Compound & Symmetry & System & Functional & Theoretical widest gap near the Fermi level [eV] & Theoretical gap between filled and empty levels [eV] & experiment \\
\hline
low cristobalite (silica) & - & - & HSE06@PBE & 7.568 & 7.568 & SiO2 (P3221): optical gap = 9.65 eV (low-loss EELS onset) \\
Ge2SSe3 & C2 & neutral Se interstitial, 48-atom cell & r2SCAN+rVV10 & 1.979 & 1.979 & - \\
ordered Mg0.5Zn0.5O & P-4m2 & neutral O vacancy defect (Vac_{O}), 32-atom cell & PBE0@PBE & 3.754 & 3.754 & Mg0.5Zn0.5O (alloy): band gap = 4.5 eV (film, metastable solid solution) \\
ordered ZnS0.5Se0.5 & P-4m2 & - & HSE06@PBE & 2.508 & 2.508 & - \\